According to a hybrid's calculation of manganese's light (HSE06 ΔSCF on r2SCAN+U's structure, scaled to measurement), Sr(HF2)2 in Fddd has a Mn²⁺ emission energy of 2.44 eV.